[r²SCAN] rhombohedral Al4C5Zr2 (R-3m, rhombohedral) (remark: metallic, and in good metals electrons carry most of the heat): electronic thermal conductivity from the Wiedemann–Franz law at 300 K = 13 W m⁻¹ K⁻¹, K/G = 1.40, longitudinal sound velocity v_L = 9.26 km s⁻¹, transverse sound velocity = 5.59 km s⁻¹, Debye-averaged speed of sound = 6.18 km s⁻¹, Debye temperature (Θ_D) = 804 K, κ_ph,min = 2.2 W m⁻¹ K⁻¹
[r²SCAN] CaAg2Zn3 (P6/mmm) (remark: metallic, and in good metals electrons carry most of the heat): electronic thermal conductivity from the Wiedemann–Franz law at 300 K = 58 W m⁻¹ K⁻¹, K/G = 2.35, longitudinal sound velocity v_L = 4.19 km s⁻¹, transverse sound velocity = 2.18 km s⁻¹, Debye-averaged speed of sound = 2.44 km s⁻¹, Debye temperature (Θ_D) = 275 K, κ_ph,min = 0.68 W m⁻¹ K⁻¹
[r²SCAN] MnP-type PW (remark: metallic, and in good metals electrons carry most of the heat): electronic thermal conductivity from the Wiedemann–Franz law at 300 K = 19 W m⁻¹ K⁻¹, K/G = 1.78, longitudinal sound velocity v_L = 5.72 km s⁻¹, transverse sound velocity = 3.24 km s⁻¹, Debye-averaged speed of sound = 3.60 km s⁻¹, Debye temperature (Θ_D) = 440 K, κ_ph,min = 1.1 W m⁻¹ K⁻¹ [experiment: Debye temperature = 472 K (single crystal, calorimetric, low-temperature specific heat)]
[r2SCAN+rVV10] In2SbTe (P4/mmm) (remark: metallic, and in good metals electrons carry most of the heat): electronic part of the thermal conductivity (WF law, r2SCAN, 300 K) = 34 W m⁻¹ K⁻¹, K/G = 1.89, longitudinal sound velocity v_L = 3.68 km s⁻¹, transverse sound velocity = 2.05 km s⁻¹, Debye-averaged speed of sound = 2.28 km s⁻¹, Debye temperature (Θ_D) = 222 K, κ_ph,min = 0.46 W m⁻¹ K⁻¹
[r²SCAN] trigonal TiW2 (P-3m1, trigonal) (remark: metallic, and in good metals electrons carry most of the heat): electronic thermal conductivity from the Wiedemann–Franz law at 300 K = 47 W m⁻¹ K⁻¹, K/G = 2.77, longitudinal sound velocity v_L = 4.95 km s⁻¹, transverse sound velocity = 2.44 km s⁻¹, Debye-averaged speed of sound = 2.74 km s⁻¹, Debye temperature (Θ_D) = 324 K, κ_ph,min = 0.86 W m⁻¹ K⁻¹
[r²SCAN] tetragonal Co2FeMn (P4/mmm, tetragonal) (remark: metallic, and in good metals electrons carry most of the heat): electronic thermal conductivity at 300 K from the Wiedemann–Franz law (PBEsol) = 99 W m⁻¹ K⁻¹, K/G = 1.65, longitudinal sound velocity v_L = 6.69 km s⁻¹, transverse sound velocity = 3.87 km s⁻¹, Debye-averaged speed of sound = 4.30 km s⁻¹, Debye temperature (Θ_D) = 567 K, κ_ph,min = 1.6 W m⁻¹ K⁻¹
[r²SCAN] YHfAu4 (P4/mmm) (remark: metallic, and in good metals electrons carry most of the heat): electronic thermal conductivity from the Wiedemann–Franz law at 300 K = 40 W m⁻¹ K⁻¹, K/G = 2.71, longitudinal sound velocity v_L = 3.72 km s⁻¹, transverse sound velocity = 1.85 km s⁻¹, Debye-averaged speed of sound = 2.08 km s⁻¹, Debye temperature (Θ_D) = 230 K, κ_ph,min = 0.57 W m⁻¹ K⁻¹
[r²SCAN] trigonal Au2MgYZn2 (P-3m1, trigonal) (remark: metallic, and in good metals electrons carry most of the heat): electronic thermal conductivity from the Wiedemann–Franz law at 300 K = 43 W m⁻¹ K⁻¹, K/G = 2.69, longitudinal sound velocity v_L = 3.84 km s⁻¹, transverse sound velocity = 1.91 km s⁻¹, Debye-averaged speed of sound = 2.15 km s⁻¹, Debye temperature (Θ_D) = 240 K, κ_ph,min = 0.60 W m⁻¹ K⁻¹
[r²SCAN] cubic CSc3Si (Pm-3m, cubic) (remark: metallic, and in good metals electrons carry most of the heat): electronic thermal conductivity at 300 K from the Wiedemann–Franz law (PBEsol) = 27 W m⁻¹ K⁻¹, K/G = 1.21, longitudinal sound velocity v_L = 8.43 km s⁻¹, transverse sound velocity = 5.29 km s⁻¹, Debye-averaged speed of sound = 5.82 km s⁻¹, Debye temperature (Θ_D) = 671 K, κ_ph,min = 1.6 W m⁻¹ K⁻¹
[r²SCAN] monoclinic Ca2Ga3Zn (Cm, monoclinic) (remark: metallic, and in good metals electrons carry most of the heat): electronic thermal conductivity from the Wiedemann–Franz law at 300 K = 25 W m⁻¹ K⁻¹, K/G = 1.32, longitudinal sound velocity v_L = 4.88 km s⁻¹, transverse sound velocity = 3.00 km s⁻¹, Debye-averaged speed of sound = 3.31 km s⁻¹, Debye temperature (Θ_D) = 358 K, κ_ph,min = 0.80 W m⁻¹ K⁻¹
[r²SCAN] Ni6SnAs (P4/mmm) (remark: metallic, and in good metals electrons carry most of the heat): electronic thermal conductivity from the Wiedemann–Franz law at 300 K = 23 W m⁻¹ K⁻¹, K/G = 2.54, longitudinal sound velocity v_L = 5.59 km s⁻¹, transverse sound velocity = 2.84 km s⁻¹, Debye-averaged speed of sound = 3.18 km s⁻¹, Debye temperature (Θ_D) = 415 K, κ_ph,min = 1.2 W m⁻¹ K⁻¹
[r²SCAN] tetragonal Al2NbRh (P4/mmm, tetragonal) (remark: metallic, and in good metals electrons carry most of the heat): electronic thermal conductivity from the Wiedemann–Franz law at 300 K = 62 W m⁻¹ K⁻¹, K/G = 1.89, longitudinal sound velocity v_L = 6.60 km s⁻¹, transverse sound velocity = 3.67 km s⁻¹, Debye-averaged speed of sound = 4.09 km s⁻¹, Debye temperature (Θ_D) = 495 K, κ_ph,min = 1.3 W m⁻¹ K⁻¹
[r²SCAN] tetragonal Ru4Ti5Zn (P4/mmm, tetragonal) (remark: metallic, and in good metals electrons carry most of the heat): electronic thermal conductivity from the Wiedemann–Franz law at 300 K = 45 W m⁻¹ K⁻¹, K/G = 1.91, longitudinal sound velocity v_L = 6.50 km s⁻¹, transverse sound velocity = 3.61 km s⁻¹, Debye-averaged speed of sound = 4.02 km s⁻¹, Debye temperature (Θ_D) = 490 K, κ_ph,min = 1.3 W m⁻¹ K⁻¹
[r²SCAN] hexagonal AuIn3Ir2Y3 (P-62m, hexagonal) (remark: metallic, and in good metals electrons carry most of the heat): electronic thermal conductivity from the Wiedemann–Franz law at 300 K = 17 W m⁻¹ K⁻¹, K/G = 3.40, longitudinal sound velocity v_L = 3.87 km s⁻¹, transverse sound velocity = 1.78 km s⁻¹, Debye-averaged speed of sound = 2.00 km s⁻¹, Debye temperature (Θ_D) = 214 K, κ_ph,min = 0.53 W m⁻¹ K⁻¹
[r²SCAN] trigonal Cu2P2Ti (P-3m1, trigonal) (remark: metallic, and in good metals electrons carry most of the heat): electronic thermal conductivity from the Wiedemann–Franz law at 300 K = 25 W m⁻¹ K⁻¹, K/G = 2.03, longitudinal sound velocity v_L = 6.46 km s⁻¹, transverse sound velocity = 3.52 km s⁻¹, Debye-averaged speed of sound = 3.93 km s⁻¹, Debye temperature (Θ_D) = 483 K, κ_ph,min = 1.3 W m⁻¹ K⁻¹
[r²SCAN] full-Heusler InNi2Sc (remark: metallic, and in good metals electrons carry most of the heat): electronic thermal conductivity from the Wiedemann–Franz law at 300 K = 51 W m⁻¹ K⁻¹, K/G = 2.24, longitudinal sound velocity v_L = 5.27 km s⁻¹, transverse sound velocity = 2.79 km s⁻¹, Debye-averaged speed of sound = 3.12 km s⁻¹, Debye temperature (Θ_D) = 376 K, κ_ph,min = 0.99 W m⁻¹ K⁻¹